1. K2CoV2O7 (P-421m), at 300 K: r2SCAN+U cutoff frequency for 50% of the phonon heat transport 44 cm^-1
2. K3Sc2NpSe6 (C2/m): r2SCAN+rVV10 average volume per atom 27.2 Å³/atom
3. Cd2Os(CN)6 (P-31m): r2SCAN meta-GGA principal EFG component Vzz at the C site -6.91 ×10²¹ V/m², asymmetry parameter of the electric field gradient at C 0.18
4. Ti5VNi4 (Pmma): r2SCAN meta-GGA principal EFG component Vzz at the V site 3.03 ×10²¹ V/m², asymmetry parameter of the electric field gradient at V 0.71, unsigned quadrupole coupling constant (QCC) of V 3.81 MHz, highest nuclear quadrupole resonance frequency of vanadium 0.774 MHz
5. CsPbHgBr5 (C2/c): r2SCAN+rVV10 principal EFG component Vzz at the Hg site -11.6 ×10²¹ V/m², asymmetry parameter of the electric field gradient at Hg 0.11, unsigned quadrupole coupling constant (QCC) of Hg 108 MHz, highest nuclear quadrupole resonance frequency of mercury 54.1 MHz
6. CuAg3Au4 (I4/mmm), 197Au nuclear gamma resonance (NGR) spectrum: r2SCAN meta-GGA quadrupolar splitting for Au 0.66 mm/s, principal EFG component Vzz at the Au site 6.12 ×10²¹ V/m², asymmetry parameter of the electric field gradient at Au 0.25
7. MgZnCo4S8 (F-43m): r2SCAN meta-GGA effective mass of the hole polaron 3.0 mₑ
8. Eu2Mg3H10 (C2/m): r2SCAN with spin–orbit coupling magnetocrystalline anisotropy energy per unit volume 0.31 MJ/m³, magnetic anisotropy energy (MAE) 0.16 meV per magnetic atom
9. Ni2FeSi (P4/mmm): r2SCAN with spin–orbit coupling orbital magnetic moment of iron with spins along c 0.046 μB, μ_orb of Fe (spins ∥ a) 0.029 μB
10. olivine-type LiScSiO4, calculated at 300 K: r2SCAN meta-GGA four-phonon percentage of the total scattering rate of heat-carrying phonons 8
11. ScAu2Ga (P63/mmc), 197Au Mössbauer spectrum: r2SCAN meta-GGA quadrupolar splitting for Au -0.58 mm/s, principal EFG component Vzz at the Au site -5.49 ×10²¹ V/m², asymmetry parameter of the electric field gradient at Au 0.00
12. KVMo2O8 (C2/c): r2SCAN with spin–orbit coupling magnetocrystalline anisotropy energy per unit volume 0.053 MJ/m³, magnetic anisotropy energy (MAE) 0.065 meV per magnetic atom
13. Sr2SnS3F2 (Pnma), p-type carriers: HSE06 with spin–orbit coupling thermopower at room temperature for a doping level of 1e+18 cm⁻³ 600 uV/K, thermopower at room temperature for a doping level of 1e+19 cm⁻³ 403 uV/K, thermopower at room temperature for a doping level of 1e+20 cm⁻³ 218 uV/K, thermopower at room temperature for a doping level of 1e+21 cm⁻³ 78 uV/K
14. wurtzite-stannite Cu2CdGeS4 (Pmn21), with r2SCAN cell and atomic positions: G0W0 from r2SCAN theoretical electronic band gap 1.63 eV [experiment: band gap = 2.05 eV (orthorhombic wurtzite-like, quoted from earlier experiment)]
15. NiAu4Zn2 (I4/mmm): r2SCAN meta-GGA principal EFG component Vzz at the Au site -21.2 ×10²¹ V/m², asymmetry parameter of the electric field gradient at Au 0.92
16. LiI (Fm-3m): r2SCANh transverse optical phonon frequency at the Γ point 122 cm^-1 [experiment: zone-centre TO phonon = 144 cm⁻¹ (NaCl structure)]